First-principles data

paramelaconite (Cu<sub>4</sub>O<sub>3</sub>) by DFT-PBEsol (remark: doubtful; without LO-TO splitting) => highest phonon wavenumber at q = 0 (without LO–TO splitting) 653 cm⁻¹; vs measured: Cu4O3 (I41/amd): highest zone-centre phonon = 651 cm⁻¹ (film, micro-Raman)
MgScPdCu (space group F-43m) by MACE-MPA-0 (machine-learned potential) => aggregate compressional wave velocity V<sub>P</sub> 4.500 km/s, speed of sound (shear waves, polycrystal) 2.309 km/s, elastic-constant Debye temperature T<sub>D</sub> 299.6 K
TaNb4 (space group I4/mmm), on the lattice of TaMo4 by r2SCAN+SOC => computed energy band gap 0.00 eV
ZnSe by DFT-PBEsol => highest zone-center phonon frequency of the computed cell 213.6 cm⁻¹
PbCl2 (space group P21/m), +1.5% biaxial strain in the (100) plane, other dimensions held by SevenNet-l3i5 (machine-learned potential) => lowest ω<sub>opt</sub>(Γ) (< 0 if imaginary) 29.31 cm⁻¹
SiSSe (space group Ima2, #46) by r2SCAN+D3(BJ) => average volume per atom 26.4 Å^3/atom
Cu<sub>2</sub>CdGeTe<sub>4</sub> (space group I-42m, #121), +0.8% axial strain in the [001] direction by DFT (r2SCAN) => average lateral strain -0.288 %
SnGeSi (space group P3m1), -1% biaxial strain in the (0001) plane by hybrid DFT (HSE06) => ΔE vs. the undeformed cell 2.488 meV per atom, average of the two in-plane principal stresses (tension taken as positive) -1.594 GPa
CaSn<sub>2</sub>Se<sub>3</sub> (space group Immm, #71), +0.75% shear, axes [001] and [010] by DFT (r2SCAN) (remark: doubtful: the cell may not be fully relaxed; without LO-TO splitting) => highest phonon wavenumber at q = 0 (without LO–TO splitting) 186 cm⁻¹
MgTiO<sub>3</sub> (space group Cmcm, #63), lattice fixed to that of MgGeO<sub>3</sub> by DFT (r2SCAN) => mean nearest-neighbour distance 1.948 Å, average distance from the Ti site to its 6 nearest neighbors 1.935 Å
La<sub>2</sub>ZnCu<sub>3</sub> (space group Pmm2, #25) by SCAN+rVV10 (remark: doubtful: it includes the strain energy of another functional's geometry) => heat of formation -0.26 eV per atom
AlBN<sub>2</sub> (space group Pmn2<sub>1</sub>, #31), at 16 GPa by PET-OMat-S (machine-learned potential) => average volume per atom 7.7 Å^3/atom
ordered Al<sub>0.75</sub>Ga<sub>0.25</sub>N (space group Cm, #8) by DFT-PBEsol => aggregate compressional wave velocity V<sub>P</sub> 9.390 km/s, speed of sound (shear waves, polycrystal) 5.377 km/s, elastic-constant Debye temperature T<sub>D</sub> 807.4 K
Al5P2As2Sb (space group R3m) by hybrid DFT (HSE06) => computed minimum direct band gap 1.498 eV, direction-averaged hole mass m<sub>h</sub> (harmonic mean) 0.289 m₀
ordered TaZr<sub>0.5</sub>Ti<sub>0.5</sub>N<sub>2</sub> (space group P3m1, #156) by DFT (r2SCAN) => bulk resistivity at room temperature 70.0 uOhm cm
Li3TaSe3S (space group Cm) by PET-OMAD-S (machine-learned potential) => B<sub>0</sub> 27 GPa
ordered CrSn<sub>0.5</sub>Ge<sub>1.5</sub> (space group Amm2, #38) by DFT-PBEsol (remark: doubtful: it relaxed to a cell whose proportions differ from the given one's by over 8%) => average volume per atom 14.7 Å^3/atom
Rb<sub>2</sub>NbSeBr<sub>5</sub> (space group I4mm, #107) by r2SCAN+D3(BJ)-ATM (remark: doubtful) => direction-averaged hole mass m<sub>h</sub> (harmonic mean) 1.231 m₀
β-SrCN<sub>2</sub>, at 2 GPa by DFT-PBEsol => direction-averaged hole mass m<sub>h</sub> (harmonic mean) 0.831 m₀
ZrPt<sub>2</sub>Cu (space group I4/mmm, #139) by DFT (r2SCAN) (remark: without LO-TO splitting) => highest phonon wavenumber at q = 0 (without LO–TO splitting) 207 cm⁻¹
CsK<sub>2</sub>In<sub>2</sub>I<sub>5</sub> (space group C2/m, #12) by DFT (r2SCAN) => B<sub>0</sub> 12 GPa
Hf<sub>2</sub>NiIr (space group Fm-3m, #225) by r2SCAN-L => computed energy band gap 0.00 eV
Cs<sub>5</sub>AuI<sub>4</sub> (space group I4/mmm, #139) by HISS => computed energy band gap 3.41 eV
Ba<sub>4</sub>LiZn (space group P4/mmm, #123) by DFT (r2SCAN) => average volume per atom 47.1 Å^3/atom
CaAg<sub>2</sub> (space group C2/m, #12) by SevenNet-l3i5 (machine-learned potential) => average volume per atom 23.9 Å^3/atom; vs measured: CaAg2 (Imma): volume = 23.05 Å³/atom (diffraction)
ordered Mg<sub>0.2</sub>Hg<sub>0.8</sub>Se<sub>0.8</sub>Te<sub>0.2</sub> (space group I-4m2, #119), biaxially strained by +1.2% in the (001) plane by DFT-PBEsol => average volume per atom 29.5 Å^3/atom
TaSiSb (space group P4/nmm, #129) by MACE-MPA-0 (machine-learned potential) => heat of formation -0.28 eV per atom
H<sub>3</sub>SBr (space group R3m, #160) by r2SCAN+D4 => average volume per atom 15.1 Å^3/atom
orthorhombic SnS (space group Pnma, #62) by WC => computed energy band gap 0.90 eV; vs measured: band gap = 1.1 eV (herzenbergite, indirect)
Cs2LiScCl6 (space group Fm-3m) by DFT-PBEsol => lowest ω<sub>opt</sub>(Γ) (< 0 if imaginary) 54.05 cm⁻¹
ordered Sc<sub>0.2</sub>Ga<sub>0.6</sub>In<sub>0.2</sub>N (space group Imm2, #44) by vdW-DF2 (remark: doubtful: the cell and its end members may not have kept one structure) => mixing enthalpy with respect to Immm Sc<sub>4</sub>InN<sub>5</sub> and Immm Ga<sub>4</sub>InN<sub>5</sub> 10.61 meV per atom
Cu<sub>3</sub>WAs<sub>2</sub> (space group P-4m2, #115) by DFT-PBEsol => B<sub>0</sub> 149 GPa